Q: What does revPBE give for magnesium zinc oxide (MgZnO2) (space group R-3m, no. 166) ((0001) plane strained biaxially by -1.6%)?
A: The volume is 9.9 Å³ per atom.

Q: What does PBEsol give for hafnium niobium oxide (Hf3NbO8) (space group Amm2, no. 38)?
A: The volume is 10.7 Å³ per atom.

In experiments on unstrained NaBr (Fm-3m), the volume is 26.65 Å³/atom (305 K, diffraction).
Task: estimate the PBE+D3(BJ) result for rock-salt sodium bromide ((001) plane strained biaxially by +1.2%).
Answer: volume 26.2 Å³ per atom

In the lab, Ga2S3 (Cc) shows a volume of 21.34 Å³/atom (294 K, diffraction).
Task: estimate the PBE result for digallium trisulfide (space group R-3c, no. 167).
Answer: volume 18.8 Å³ per atom

Task: estimate the PBE+U result for sodium iron double tungstate (space group P2/c, no. 13).
Answer: volume 12.3 Å³ per atom

Q: What does PBE give for Ba2OI2 (space group Cmmm, no. 65)?
A: The volume is 36.1 Å³ per atom.

As measured, ScAg (Pm-3m) has a volume of 19.86 Å³/atom (diffraction).
Q: What does PET-MAD-S 1.6 (machine-learned potential) give for CsCl-type ScAg?
A: The volume is 20.0 Å³ per atom.

Task: estimate the PBE+D3(BJ) result for BiSbTe3 (space group R3m, no. 160) (under an applied pressure of 1.5 GPa).
Answer: volume 31.3 Å³ per atom

Q: What does SevenNet-l3i5 (machine-learned potential) give for indium gallium aluminum arsenide (In2GaAl3As6) (space group Cm, no. 8) ((010) plane strained biaxially by +2%)?
A: The volume is 26.3 Å³ per atom.

In the lab, unstrained CuGaSe2 (I-42d) shows a volume of 21.76 Å³/atom (293 K, diffraction).
Q: What does PET-MAD-S 1.6 (machine-learned potential) give for CuGaSe2 (space group P4/mmm) (-1.5% uniaxial strain along [001])?
A: The volume is 18.1 Å³ per atom.

Q: What does PBE give for VCu2Ge (space group P4/mmm)?
A: The volume is 13.1 Å³ per atom.

Q: What does PBEsol give for tungsten titanium silicide (W3Ti2Si4) (space group C2/m, no. 12)?
A: The volume is 14.3 Å³ per atom.

Q: What does PET-OMat-S (machine-learned potential) give for Zr2GeSiS2 (space group P-4m2, no. 115)?
A: The volume is 17.5 Å³ per atom.

Q: What does PET-OMAD-S (machine-learned potential) give for lithium yttrium zinc phosphide (LiYZnP2) (space group Pmmm, no. 47)?
A: The volume is 16.2 Å³ per atom.

Task: estimate the LDA result for Si7C4Ge3 (space group R3m, no. 160) (under an applied pressure of 0.5 GPa).
Answer: volume 13.5 Å³ per atom

Q: What does PBEsol give for MnGa4 (space group Im-3m)?
A: The volume is 16.7 Å³ per atom.

Q: What does PBE give for TaSbO5 (space group I4mm)?
A: The volume is 18.9 Å³ per atom.

Measurements on GdAlO3 (Pnma) find a volume of 10.38 Å³/atom (295 K, diffraction).
Task: estimate the SevenNet-0 (machine-learned potential) result for gadolinium orthoaluminate (space group P3m1, no. 156).
Answer: volume 12.8 Å³ per atom

Task: estimate the PBEsol result for KLiNb2O6 (space group R32).
Answer: volume 11.9 Å³ per atom

Q: What does PBEsol give for MgHF (space group F-43m, no. 216)?
A: The volume is 9.6 Å³ per atom.

Q: What does rev-vdW-DF2 give for NbReSTe3 (space group P3m1, no. 156)?
A: The volume is 23.8 Å³ per atom.

Q: What does r2SCAN give for the Ni-Ru compound NiRu (space group Pm-3m, no. 221) (under an applied pressure of 1.5 GPa)?
A: The volume is 12.0 Å³ per atom.

Task: estimate the SevenNet-l3i5 (machine-learned potential) result for SnSb2O6 (space group R3, no. 146).
Answer: volume 15.6 Å³ per atom

Task: estimate the PET-MAD-S 1.6 (machine-learned potential) result for Zr3GeSi2N8 (space group Pm, no. 6).
Answer: volume 13.8 Å³ per atom

Task: estimate the LDA result for the Au-Ag-Al compound Au2AgAl (space group P-6m2, no. 187) (under an applied pressure of 0.5 GPa).
Answer: volume 18.5 Å³ per atom

Measurements on HfN (Fm-3m) at ambient pressure find a volume of 11.53 Å³/atom (diffraction).
Task: estimate the PBE result for rock-salt hafnium(III) nitride (under an applied pressure of 4.5 GPa).
Answer: volume 11.5 Å³ per atom

Task: estimate the PBEsol result for titanium orthosilicate (space group P321, no. 150).
Answer: volume 19.0 Å³ per atom

Q: What does PET-OMat-S (machine-learned potential) give for dicopper telluride (space group Fm-3m, no. 225) (under an applied pressure of 6 GPa)?
A: The volume is 18.1 Å³ per atom.

Q: What does PBEsol give for hafnium zirconium titanium oxide (Hf2ZrTiO8) (space group Cmmm, no. 65) ((010) plane strained biaxially by -1.2%)?
A: The volume is 11.7 Å³ per atom.

Q: What does PBE give for tin lanthanum titanium oxide (SnLa2TiO6) (space group R-3, no. 148)?
A: The volume is 14.9 Å³ per atom.

Task: estimate the PBEsol result for tin lead sulfide (SnPbS2) (space group P4/mmm, no. 123).
Answer: volume 24.7 Å³ per atom

Task: estimate the MEAM (force field) result for the Fe-Co-Ni compound Fe2CoNi (space group P4/mmm, no. 123) ((100) plane strained biaxially by +0.5%).
Answer: volume 11.6 Å³ per atom